Simulation summary

Within DFT-LDA, a two-dimensional structure of NiO<sub>8</sub>ICl (R3, no. 146) (1 layer) is found to have a maximum local spin moment of 1.528 μ_B.

Within GGA-PBEsol, Te<sub>Cl</sub> in Cs<sub>4</sub>F<sub>2</sub>ICl (P4/m, no. 83) (1 in 4) (remark: doubtful) is found to have a maximum local spin moment of 0.676 μ_B.

Mn<sub>Cd</sub> in zinc-blende CdSe (1 in 16) was studied in GGA-PBEsol, where its maximum local spin moment equals 4.189 μ_B.

Within GGA-PBE, neutral V<sub>Hf</sub> (site 2 of 2) in ordered Hf<sub>0.75</sub>Zr<sub>0.25</sub>O<sub>2</sub> (I-42m, no. 121) (24-atom cell) is found to have a maximum local spin moment of 0.555 μ_B.

Within GGA-PBEsol, Al<sub>Pt</sub> in a sheet of PtS<sub>2</sub> (8.33% Al) is found to have a maximum local spin moment of 0.026 μ_B.

Within GGA-PBEsol, Cs2MnF6 (Fm-3m) is found to have a maximum local spin moment of 2.375 μ_B.

Ga<sub>Pb</sub> in massicot (PbO) (1 in 16) was studied in rVV10 (remark: doubtful: the result may have an error that comes from the set-up or the analysis), where its maximum local spin moment equals 0.088 μ_B.

The (100) surface of VO2(B) (C2/m) (5.7 Å film) was studied in r²SCAN, where its maximum local spin moment equals 0.778 μ_B.

O<sub>N</sub> (site 3 of 5) in GaAlB<sub>3</sub>N<sub>5</sub> (R3m, no. 160) (5% O) was studied in GGA-PBEsol (remark: doubtful), where its maximum local spin moment equals 0.293 μ_B.

Within LAK, Hg<sub>Ga</sub> in GaAl<sub>2</sub>N<sub>3</sub> (Cmc2<sub>1</sub>, no. 36) (1 in 4) is found to have a maximum local spin moment of 0.246 μ_B.

Within r²SCAN, the (1 0 0) surface plane of CaRuO<sub>3</sub> (Pnma, no. 62) (5.5 Å film) is found to have a maximum local spin moment of 0.978 μ_B.

Within vdW-DF-cx, Co3Sn2S2 (R-3m) is found to have a maximum local spin moment of 0.332 μ_B. When it is measured, the ordered moment is 0.3 μB (rhombohedral shandite, for Co, earlier transport measurements as cited).

The (0 0 1) surface plane of lacunar spinel V<sub>4</sub>GaS<sub>8</sub> (F-43m, no. 216) (4.8 Å film) was studied in GGA-PBEsol, where its maximum local spin moment equals 0.681 μ_B.

Within WC, layered perovskite K<sub>2</sub>NiF<sub>4</sub> is found to have a maximum local spin moment of 1.602 μ_B. As measured, it has an ordered moment of 2 μB (K2NiF4 type, for Ni).

FeOF (Pmn2<sub>1</sub>, no. 31) was studied in revPBE, where its maximum local spin moment equals 3.608 μ_B. In the lab, FeOF (P42/mnm) shows an ordered moment of 4.8 μB (for Fe, 4.2 K).

Within GGA-PBEsol, a two-dimensional structure of TiGaCl<sub>6</sub> (R3, no. 146) (1 layer) is found to have a maximum local spin moment of 0.620 μ_B.